Computed values

Q: What does DFT-PBEsol give for Ca2LaNbO6 (I4/m) (remark: without LO-TO splitting)?
A: The ω_max(Γ) is 797 cm-1.

Q: What does DFT-PBEsol give for Pd5AgTe (P4/mmm) (remark: without LO-TO splitting)?
A: The ω_max(Γ) is 211 cm-1.

Q: What does DFT (LDA) give for RbInSe (Cmcm) (+2% uniaxial strain along [010]) (remark: without LO-TO splitting)?
A: The ω_max(Γ) is 192 cm-1.

Q: What does DFT-PBEsol give for YLa2Ga3 intermetallic (#123) (remark: without LO-TO splitting)?
A: The ω_max(Γ) is 157 cm-1.

Q: What does DFT-r2SCAN give for scheelite-type VYO4 (+1% [001] uniaxial strain) (remark: without LO-TO splitting)?
A: The ω_max(Γ) is 846 cm-1.
Measurements on unstrained VYO4 (I41/a) find a highest zone-centre phonon of 829 cm⁻¹ (Raman).

Task: estimate the DFT-r2SCAN result for ZnK2GeCl6 (#146) (remark: without LO-TO splitting).
Answer: ω_max(Γ) 347 cm-1

Q: What does GAM give for CsK3S2 (P-4m2) (remark: without LO-TO splitting)?
A: The ω_max(Γ) is 175 cm-1.

Q: What does PET-OMat-S (machine-learned potential) give for LuNi4Al (F-43m) (remark: without LO-TO splitting)?
A: The ω_max(Γ) is 351 cm-1.

Q: What does DFT-HSE06 give for MgAl intermetallic (#123) (remark: without LO-TO splitting)?
A: The ω_max(Γ) is 280 cm-1.

Task: estimate the rVV10 result for orthorhombic CuGeO3 (ε = -1.5% along [010], all other strain components zero) (remark: not the ground state; without LO-TO splitting).
Answer: ω_max(Γ) 787 cm-1
In experiments on unstrained CuGeO3 (orthorhombic, Pmma), the highest zone-centre phonon is 880 cm⁻¹ (powder, 300 K, FT-Raman spectroscopy).

Q: What does DFT-PBEsol give for Al3InAs2Sb2 (#160) ((0001) biaxial strain, ε = -3%) (remark: without LO-TO splitting)?
A: The ω_max(Γ) is 372 cm-1.

Q: What does DFT-PBEsol give for LaPdAuZn intermetallic (#160) (using the LaPdCuZn cell parameters) (remark: without LO-TO splitting)?
A: The ω_max(Γ) is 215 cm-1.

Q: What does DFT-r2SCAN give for MoCu3Al2 intermetallic (#123) (remark: without LO-TO splitting)?
A: The ω_max(Γ) is 306 cm-1.

Task: estimate the DFT-HSE06 result for ZnIr2Sn2 intermetallic (#164) (remark: without LO-TO splitting).
Answer: ω_max(Γ) 202 cm-1

Task: estimate the PET-OMAD-S (machine-learned potential) result for Hg3MgS2Se2 (#166) (remark: without LO-TO splitting).
Answer: ω_max(Γ) 250 cm-1

Q: What does LDA+SOC give for PoO2 (#225) ((001) biaxial strain, ε = +3%) (remark: without LO-TO splitting)?
A: The ω_max(Γ) is 457 cm-1.

Task: estimate the DFT-HSE06 result for SrNiZnAl2 intermetallic (#107) (remark: without LO-TO splitting).
Answer: ω_max(Γ) 285 cm-1

Task: estimate the DFT-PBEsol result for hcp Al (+1.6% [0001] uniaxial strain) (remark: without LO-TO splitting).
Answer: ω_max(Γ) 304 cm-1

Task: estimate the DFT-PBEsol result for ScPd2In2 intermetallic (#164) (remark: without LO-TO splitting).
Answer: ω_max(Γ) 222 cm-1

Q: What does DFT-PBEsol give for Ti3Au (P4/mmm) (+2% biaxial strain in the (001) plane, other dimensions held) (remark: without LO-TO splitting)?
A: The ω_max(Γ) is 266 cm-1.

Q: What does PET-OMAD-S (machine-learned potential) give for ZrCuSn intermetallic (#186) ((0001) biaxial strain, ε = +0.5%) (remark: without LO-TO splitting)?
A: The ω_max(Γ) is 211 cm-1.

Task: estimate the DFT (LDA) result for the zirconium platinum sulfide ZrPt3S8 (#164) (remark: without LO-TO splitting).
Answer: ω_max(Γ) 349 cm-1

Task: estimate the DFT-r2SCAN result for ordered In0.4Al0.6N (#160) (P = 10 GPa) (remark: without LO-TO splitting).
Answer: ω_max(Γ) 898 cm-1

Q: What does PET-OMat-S (machine-learned potential) give for Mg3Hg2Se3Te2 (Cm) (remark: without LO-TO splitting)?
A: The ω_max(Γ) is 284 cm-1.

Task: estimate the DFT-PBEsol result for SrHSBr (#186) (remark: doubtful: it relaxed to a cell whose proportions differ from the given one's by over 8%; without LO-TO splitting).
Answer: ω_max(Γ) 2610 cm-1

Task: estimate the PET-OMat-S (machine-learned potential) result for PtNi5 (P-6m2) (+0.75% biaxial strain in the (0001) plane) (remark: without LO-TO splitting).
Answer: ω_max(Γ) 281 cm-1

Task: estimate the r2SCAN+D3(BJ) result for ScHBrI (#186) (using the YHBrI cell parameters) (remark: without LO-TO splitting).
Answer: ω_max(Γ) 900 cm-1

Task: estimate the r2SCAN+rVV10 result for GeSbTe3 (#11) (P = 2 GPa) (remark: without LO-TO splitting).
Answer: ω_max(Γ) 193 cm-1

Q: What does DFT-r2SCAN give for SrPdAl3 intermetallic (#107) (+1.12% shear, axes [001] and [110]) (remark: without LO-TO splitting)?
A: The ω_max(Γ) is 308 cm-1.

Task: estimate the SevenNet-l3i5 (machine-learned potential) result for YZn2Ga2 intermetallic (#139) (P = 3 GPa) (remark: without LO-TO splitting).
Answer: ω_max(Γ) 253 cm-1

Q: What does MACE-MPA-0 (machine-learned potential) give for Pb4Mg2S3Se3 (C2/m) (on the lattice of Pb4Cd2S3Se3) (remark: without LO-TO splitting)?
A: The ω_max(Γ) is 211 cm-1.

Task: estimate the DFT-PBEsol result for ordered InP0.8Sb0.2 (#44) (remark: without LO-TO splitting).
Answer: ω_max(Γ) 327 cm-1